Band gap: calculated and measured

Zn2Mo3O8 (P63mc). Calculations give 3.76 eV with PBE0, 2.90 eV with GW (G0W0 from r2SCAN), 2.73 eV with G0W0 from PBE, on the r2SCAN+U structure, 1.70 eV with r2SCAN+DMFT at 600 K, paramagnetic, on the r2SCAN+U structure and 1.67 eV with GGA-PBE. In the lab it is 1.55 eV (single crystal, photoelectrochemical photocurrent spectrum) and 1.75 eV (polar hexagonal A2Mo3O8 (kamiokite type), single crystal, optical transmittance).

UIr2Si2 (P4/nmm). Calculations give 0.00 eV with r²SCAN and 0.00 eV with GGA-PBE. In the lab it is 0 eV (CaBe2Ge2 type, a metal, no gap).

TiRuP (P-62m). Calculations give 0.00 eV with HSE, 0.00 eV with LDA, 0.00 eV with r²SCAN, 0.00 eV with GGA-PBEsol and 0.00 eV with GGA-PBE. Experiment gives 0 eV (a metal, no gap).

Bi2O2(TeO3) (Aem2). Calculations give 3.53 eV with G0W0 with spin-orbit coupling, 4.28 eV with PBE0, 3.60 eV with GW (G0W0 from r2SCAN), 3.22 eV with HSE and 3.41 eV with an optimally tuned hybrid with spin-orbit coupling. Experiment gives 3.21 eV.